First-principles data

pyrophanite (MnTiO3) (R-3); DFT (r2SCAN); volume: 10.7 Å³ per atom [expt.: volume = 10.89 Å³/atom (diffraction)]
GaPdSm (Pnma); r2SCAN, with independent particles; film's extinction coefficient k at 193 nm: 1.64; film's refractive index n at 193 nm: 1.25